Computed values

DFT-PBEsol gives wurtzite ZnTe (space group P63mc) a calculated direct band gap of 1.045 eV. In the lab, ZnTe (P63mc) shows a band gap of 2.3 eV (nanostructure, micro-photoluminescence of single nanowires at room temperature). DFT-PBEsol gives CdMnGeO4 (space group Imma) (+2.4% isotropic strain within the (001) plane) a maximum atom-resolved spin moment of 3.858 Bohr magnetons, a strain energy per atom of 6.348 meV atom⁻¹ and a mean in-plane stress σ_∥ (positive = tensile) of 3.652 GPa. DFT-PBEsol predicts that LuNbSi2 (space group Pmc21) (on the lattice of ScNbSi2) has a DOS within ~0.2 eV of E_F of 0.237 states/eV per atom. DFT (r2SCAN) predicts that Ag has a density of states at the Fermi energy of 0.261 states/eV per atom and an average Fermi velocity of 14.73 10⁵ m/s. DFT (r2SCAN) predicts that a two-dimensional (2D) nanosheet of ordered MoSe1.75S0.25 (remark: doubtful) has an ionization potential of 5.55 eV. DFT-PBE predicts that CoPd3Cu2Sn6 (space group P-3m1) has an E_form of -0.18 eV/atom. Stillinger-Weber (force field) predicts that ordered ZnS0.5Se0.5 (space group P3m1) (+3% isotropic strain within the (11-20) plane) has a V/N of 22.0 Å^3/atom. DFT (r2SCAN) gives PbMg2Se3 (space group P-3m1) an E_form of -1.16 eV/atom. DFT-PBEsol gives ordered Ge0.4375Si0.5625 (space group Pm) (+2.4% isotropic strain within the (010) plane) (remark: doubtful) a strain energy per atom of 14.03 meV atom⁻¹. DFT-PBEsol predicts that PbSrTi2O6 (space group Fm-3m) (on the lattice of BaSrTi2O6) has an average nearest-neighbor distance of 2.132 Å and an average distance from the Pb site to its 12 nearest neighbors of 2.784 Å. DFT-PBE gives Ba2LaSbO6 (space group R-3) a lattice parameter a of 6.185 Å, a c-axis lattice parameter of 14.95 Å, a theoretical density of 6.348 g/cc, an average nearest-neighbor distance of 2.212 Å, a minimum first-shell coordination distance d_min of Ba of 2.771 Å and a maximum first-shell bond length around barium of 2.771 Å. DFT-PBEsol predicts that a two-dimensional (2D) nanosheet of GeSSe (in-plane strain: -1%, biaxial) has a strain energy per atom of 2.114 meV atom⁻¹ and an average in-plane stress σ_2D (+ tensile, − compressive) of -0.934 N/m.